Calculated properties

Formula, Space group, System, experimental value, Functional, Remark, Result
hcp Pd, -, -, -, r²SCAN, without LO-TO splitting, top optical phonon 213 cm⁻¹
F2N2Sr2Ti, I4/mmm, at a pressure of 10 GPa, -, GGA-PBEsol, -, volume 13.5 Å³ per atom
SrHfCO, R3m, "-2.4% biaxial strain in the (0001) plane, other dimensions held", -, GGA-PBEsol, -, computed smallest direct gap 0.481 eV
beta-N4Sn3, P6_3/m, under uniaxial strain of -2% in the [0001] direction, -, CHGNet 0.3.0 (machine-learned potential), -, "energy relative to the unstrained cell 1.997 meV/atom; uniaxial stress, positive in tension -1.731 GPa"
ordered Sn0.5Ge0.25Si0.25, P-4m2, +1% biaxial strain parallel to (001), -, GGA-PBEsol, -, volume 28.0 Å³ per atom
N7Ti3Zr4, C2/m, -1% biaxial strain parallel to (001), -, GGA-PBEsol, -, longest distance from Ti to its first shell of neighbours 2.214 Å; strain normal to the (001) plane 0.726 %
rutile GeO2, P42/mnm, -, band gap = 4.68 eV (rutile), PBE0, -, computed smallest direct gap 4.269 eV
In, Fm-3m, -, In (I4/mmm): volume = 25.49 Å³/atom (diffraction), PET-OMat-S (machine-learned potential), -, volume 27.5 Å³ per atom
ordered W0.5Mo0.5S2, -, "two-dimensional structure, under an in-plane biaxial strain of +2%", -, GFN1-xTB (tight binding), -, computed smallest direct gap 1.492 eV
anatase-type O2Sn, -, -, "O2Sn (rutile, P42/mnm): band gap = 3.62 eV (298 K)", LDA, -, computed band gap 1.45 eV
PZr, Fm-3m, -, -, r²SCAN, -, computed band gap 0.00 eV
GeCSe4, Cc, -, -, PW91, -, volume 27.8 Å³ per atom
AgAuCu2, Pmm2, +1% biaxial strain parallel to (001), -, GGA-PBEsol, -, lattice constant a 2.778 Å; lattice constant b 4.375 Å; lattice constant c 4.770 Å; density 12.37 g/cm³; mean distance to the nearest neighbour 2.705 Å; shortest distance from Ag to its first shell of neighbours 2.712 Å
AuRb, Pm-3m, -, "volume = 34.41 Å³/atom (293 K, diffraction)", LDA, -, volume 29.9 Å³ per atom
NbSi4W, Cmmm, -, -, PET-OMAD-S (machine-learned potential), -, energy of formation -0.50 eV per atom
KO3Sb, R-3, shear strain of +6.75% between the [0001] and [11-20] directions, -, r²SCAN, doubtful, hole mass (harmonic mean over directions) 3.575 m_e
Fe3Co4Ni2Si3, P-3m1, -, -, GGA-PBE, -, net moment 1.12 μB per atom
tennantite (As4Cu12S13), -, -1% biaxial strain parallel to (001), "unstrained As4Cu12S13 (tetrahedrite, I-43m): density = 4.642 g/cm³ (298 K, X-ray diffraction)", GGA-PBEsol, -, density 4.872 g/cm³; mean distance to the nearest neighbour 2.225 Å; shortest distance from Cu to its first shell of neighbours 2.198 Å; longest distance from Cu to its first shell of neighbours 2.259 Å; strain normal to the (001) plane 1.413 %
Fe4Ni, Fmmm, -1% biaxial strain parallel to (001), unstrained Fe0.8Ni0.2 (alloy): saturation moment per atom = 2.22 μB, LDA, -, net moment 2.03 μB per atom
HgO3Ti, R-3c, under uniaxial strain of -1% in the [1-100] direction, -, PET-MAD-S 1.6 (machine-learned potential), -, "energy relative to the unstrained cell 0.852 meV/atom; uniaxial stress, positive in tension -2.379 GPa"
AsGeNi, F-43m, -, -, SevenNet-0 (machine-learned potential), -, energy of formation -0.21 eV per atom
ordered Ta0.5Nb0.5P, Cm, -, -, MACE-MPA-0 (machine-learned potential), -, energy of formation -0.93 eV per atom
CoMoNbRu, Pmmm, -, -, LDA, -, density of states within about 0.2 eV of the Fermi level 1.094 states/eV per atom; mean Fermi velocity 4.334 10⁵ m/s
AlGaO3, R-3, -, "AlGaO3 (alloy, R-3c): band gap = 6.45 eV (film, XPS energy-loss onset)", HSE06@PBE, -, computed smallest direct gap 5.950 eV
GaN, -, -, "electron mass = 0.2 m_e (wurtzite, at band edge)", PBE+D3, -, mean electron mass 0.17 electron masses
CsPt2S3, R-3m, -, -, r²SCAN, -, lattice constant a 7.113 Å; lattice constant c 21.38 Å; density 6.588 g/cm³; mean distance to the nearest neighbour 2.557 Å
ordered InTe0.5Se0.5, -, "two-dimensional structure, in-plane uniaxial ε = +2%, ⊥ shortest lattice translation, other dimensions kept constant", -, GGA-PBEsol, -, computed band gap 1.09 eV
InN6Sc5, C2/m, "+1% equibiaxial strain in (100), other strain components zero", -, PET-OMat-S (machine-learned potential), -, "energy relative to the unstrained cell 3.309 meV/atom; mean in-plane stress, positive in tension 4.425 GPa"
ordered Mg0.2Cd0.4Zn0.4O, R3m, -, -, MACE-MPA-0 (machine-learned potential), -, volume 14.1 Å³ per atom
B2V, P6_3/mmc, -, B2V (P6/mmm): volume = 7.82 Å³/atom (diffraction), GGA-PBE, -, volume 8.4 Å³ per atom
L21 AlCo2Cr, -, +2.4% biaxial strain parallel to (001), unstrained AlCo2Cr (Fm-3m): saturation moment per atom = 0.388 μB, GGA-PBEsol, -, net moment 0.75 μB per atom
Pt3CoB4, Pm, -, -, WC, -, volume 10.6 Å³ per atom